{"compound": "La8Au2Ag", "space_group": "C2/m", "method": "PET-MAD-S 1.6 (machine-learned potential)", "mean atomic volume [Å³ per atom]": 31.1}
{"compound": "K1 Li3 O12 Ta4", "space_group": "Im-3", "method": "SevenNet-l3i5 (machine-learned potential)", "mean atomic volume [Å³ per atom]": 11.4}
{"compound": "Hf2ZrCrN4", "space_group": "Pmmm", "method": "PBEsol", "mean atomic volume [Å³ per atom]": 10.9}
{"compound": "CuSnZn2O4", "space_group": "Imm2", "method": "LDA", "mean atomic volume [Å³ per atom]": 14.1}
{"compound": "delafossite LaCuO2", "system": "ε_biax = -3% in the (11-20) plane", "method": "HSE06", "mean atomic volume [Å³ per atom]": 17.5, "measured": "unstrained LaCuO2 (R-3m): volume = 18.10 Å³/atom (diffraction)"}
{"compound": "Cl10 K1 Li1 Sn4", "space_group": "I422", "system": "at p = 1.5 GPa", "method": "SevenNet-l3i5 (machine-learned potential)", "mean atomic volume [Å³ per atom]": 25.7}
{"compound": "Al5 Ni4 Pt1", "space_group": "P4/m", "method": "PBEsol", "mean atomic volume [Å³ per atom]": 12.3}
{"compound": "Mn1 Pb1 Sc1", "space_group": "P4/nmm", "method": "LDA", "mean atomic volume [Å³ per atom]": 18.9}
{"compound": "Pb2Mg3S4Se", "space_group": "R3m", "method": "PET-MAD-S 1.6 (machine-learned potential)", "mean atomic volume [Å³ per atom]": 27.7}
{"compound": "Ru4Cu", "space_group": "Immm", "method": "PBEsol", "mean atomic volume [Å³ per atom]": 13.0}
{"compound": "Ga1 S2 Sb1 Se1", "space_group": "Cm", "method": "HSE06", "mean atomic volume [Å³ per atom]": 30.4}
{"compound": "C1 Ge1 Si2", "space_group": "Pmc21", "system": "ε_biax = -0.5% in the (100) plane", "method": "r2SCAN-L", "mean atomic volume [Å³ per atom]": 14.9}
{"compound": "α-molybdenum ditelluride", "method": "rVV10", "mean atomic volume [Å³ per atom]": 26.6, "measured": "volume = 24.96 Å³/atom (diffraction)"}
{"compound": "Nb1 O8 Ru3", "space_group": "C2/m", "method": "AM05", "mean atomic volume [Å³ per atom]": 10.8}
{"compound": "B4 Ga3 O12 Y1", "space_group": "R32", "system": "at p = 16 GPa", "method": "r2SCAN", "mean atomic volume [Å³ per atom]": 8.9}
{"compound": "Ge4S2SeTe", "space_group": "R3m", "system": "R3m order with 40% unlike pairs", "method": "PET-MAD-S 1.6 (machine-learned potential)", "mean atomic volume [Å³ per atom]": 23.5}
{"compound": "CdI2-type vanadium ditelluride", "system": "ε_biax = -1.5% in the (0001) plane", "method": "rev-vdW-DF2", "mean atomic volume [Å³ per atom]": 24.7, "measured": "unstrained VTe2 (C2/m): volume = 24.47 Å³/atom (diffraction)"}
{"compound": "N2 O1 Zr2", "space_group": "C2/m", "system": "ε_biax = +2% in the (100) plane", "method": "r2SCAN", "mean atomic volume [Å³ per atom]": 12.4}
{"compound": "Li4 Zn5", "space_group": "I4/mmm", "method": "r2SCAN", "mean atomic volume [Å³ per atom]": 14.2}
{"compound": "Li2TeI6", "space_group": "R-3", "method": "PET-MAD-S 1.6+D3(BJ) (machine-learned potential)", "mean atomic volume [Å³ per atom]": 34.4}
{"compound": "tungsten (W)", "space_group": "Cccm", "method": "HSE06", "mean atomic volume [Å³ per atom]": 16.3, "measured": "W (Im-3m): volume = 15.85 Å³/atom (298 K, diffraction)"}
{"compound": "KMn2H7", "space_group": "Cmmm", "method": "PBEsol", "mean atomic volume [Å³ per atom]": 8.4}
{"compound": "Ge1 Pb5 S3 Se3", "space_group": "P4/mmm", "method": "PBEsol", "mean atomic volume [Å³ per atom]": 26.1}
{"compound": "Ag2CdSnTe4", "space_group": "I-42m", "system": "+2% uniaxial strain along [001]", "method": "PET-OMat-S (machine-learned potential)", "mean atomic volume [Å³ per atom]": 35.1}
{"compound": "Ti3Co8Al", "space_group": "P3m1", "method": "PBEsol", "mean atomic volume [Å³ per atom]": 11.6}
{"compound": "Al2 Ga1 Ir2 Pd1 Ti3", "space_group": "Amm2", "method": "PBEsol", "mean atomic volume [Å³ per atom]": 15.0}
{"compound": "Ba2 Sn1 Te3", "space_group": "C2/c", "system": "ε_biax = +1.5% in the (001) plane", "method": "PBEsol", "mean atomic volume [Å³ per atom]": 39.9}
{"compound": "ordered CdS0.5Se0.5", "space_group": "R3m", "method": "LDA", "mean atomic volume [Å³ per atom]": 20.8}
{"compound": "Ga4 Hg1 In1 Se8", "space_group": "P-42m", "system": "ε_biax = +0.5% in the (001) plane", "method": "CHGNet 0.3.0 (machine-learned potential)", "mean atomic volume [Å³ per atom]": 27.4}
{"compound": "K2NiF4-type Ca2GeO4", "space_group": "I4/mmm", "system": "+1.5% biaxial strain in the (001) plane", "method": "r2SCAN", "mean atomic volume [Å³ per atom]": 11.9, "measured": "unstrained Ca2GeO4 (Pnma): volume = 14.46 Å³/atom (295 K, diffraction)"}
{"compound": "carbon ditelluride (CTe2)", "space_group": "Pnma", "method": "r2SCAN+rVV10", "mean atomic volume [Å³ per atom]": 34.0}
{"compound": "Al2 Rh2 Sn1", "space_group": "P-3m1", "method": "vdW-DF3-opt1", "mean atomic volume [Å³ per atom]": 16.7}